DFT results

monoclinic ReV5H3 (Cm, no. 8) | DFT-r2SCAN | root-mean-square Fermi speed ⟨v_F²⟩^(1/2): 4.95 10⁵ m/s | intraband plasma frequency for a-axis polarisation: 4.01 eV | ħω_p,b: 3.80 eV | plasma energy along the c direction: 3.55 eV
(110)-oriented orthorhombic Ti8Sc6ZnMgN16 surface (P222, no. 16) | DFT-r2SCAN | γ_surf: 1.29 J m⁻²
monoclinic aluminum oxide (C2/m, no. 12) | DFT-r2SCAN | compression modulus: 135 GPa; vs expt.: Al2O3 (phase not stated): bulk modulus 251.2 GPa (adiabatic)
(111)-oriented tetragonal Ni2CoFe surface (P4/mmm, no. 123) | DFT-r2SCAN | work function Φ: 4.92 eV
orthorhombic cadmium metavanadate (Cmce, no. 64) | r2SCAN+D4 | mass per unit volume: 4.14 g/cm³; vs expt.: CdV2O6 (C2/m): density 4280 kg/m³
cubic AlCo2Si (Fm-3m, no. 225) | DFT-r2SCAN | largest atomic magnetic moment: 0.74 Bohr magnetons | magnetic polarization J: 0.33 T | magnitude of the spin polarization at the Fermi level: 56 % | energetic preference for ferromagnetism over the lowest-lying alternative ordering: 59 meV per magnetic atom
hexagonal AlCuSi (P6_3/mmc, no. 194) | DFT-r2SCAN | mass per unit volume: 4.73 g/cm³ | energy relative to competing phases: 381 meV per atom | cohesive energy (E_coh): 3.83 eV atom⁻¹ | DOS at EF: 0.41 per eV per atom
Cr3BeSiB4 (Imm2), (110) surface, no spin | DFT-PBEsol | γ_surf: 2.40 J m⁻²
monoclinic CuAgO2 (P2_1/c, no. 14) | DFT-r2SCAN | theoretical smallest direct band-gap energy Eg,dir: 0.43 eV
(010)-oriented monoclinic TaSbO5 surface (Cc, no. 9) | DFT-r2SCAN | ionization potential (IP): 7.45 eV
cubic GeSi4S6 (F-43m, no. 216), carriers: both | a thermal average over PBEsol's bands (fitted to HSE06's, with spin-orbit coupling) | HSE06 hole conductivity mass m*_cond: 2.393 m_e
perovskite MoCaO3 | r2SCAN+U | average volume per atom: 12.0 Å³/atom; vs expt.: volume 11.84 Å³/atom (diffraction)
(10-11)-oriented rhombohedral MoNaK2O3F3 surface (R3, no. 146) | r2SCAN+rVV10 | γ_surf: 0.59 J m⁻²
cubic InBiNaF6 (F-43m, no. 216) | DFT-r2SCAN | ΔEf: -2.40 eV atom⁻¹
monoclinic CoNiAgO4 (P2_1, no. 4), temperature: 300 | DFT-HSE06 | κL along c at 300 K (HSE06, phonon BTE): 61.14 W/(m K)
(10-14)-oriented rhombohedral MgGeTe2 surface (R-3m, no. 166) | r2SCAN+rVV10 | ionization potential (IP): 4.62 eV
(011)-oriented orthorhombic W2HfN4 surface (Pnnm, no. 58) | DFT-r2SCAN | γ_surf: 2.60 J m⁻²
cubic Tl4Na16GeTe12 (I23, no. 197) | DFT-HSE06 | theoretical band gap Eg: 1.15 eV
Hf2CN (P4/mmm), spin-orbit: if heavy | the bands' velocities (r2SCAN, with PBEsol's spin-orbit correction) | r2SCAN plasma energy including any spin-orbit correction: 6.57 eV
Ba3SnTe (Pnma) | DFT-r2SCAN | mass per unit volume: 4.37 g/cm³ | cohesive energy (E_coh): 3.45 eV atom⁻¹ | DOS at EF: 0.016 per eV per atom
LiMoO3 (Cc) | r2SCAN+U (remark: the magnetic order is undecided) | largest atomic magnetic moment: 0.49 Bohr magnetons | magnetic polarization J: 0.00 T | energetic preference for ferromagnetism over the lowest-lying alternative ordering: 0.0 meV per magnetic atom
hexagonal ordered W0.5Mo0.5Se2 (P-6m2, no. 187), carriers: holes | HSE06 with spin-orbit coupling where it matters, averaged at 300 K, over all directions | average effective mass of holes with the HSE06 hybrid functional: 0.76 m_e
orthorhombic CsLi11B2P6O16 (Imm2, no. 44) | r2SCAN+rVV10 | ΔEf: -2.26 eV atom⁻¹
rhombohedral Ti2Mg3Sc2B12N (R3m, no. 160) | DFT-r2SCAN | mass per unit volume: 3.52 g/cm³ | energy relative to competing phases: 38 meV per atom | cohesive energy (E_coh): 5.83 eV atom⁻¹ | DOS at EF: 0.17 per eV per atom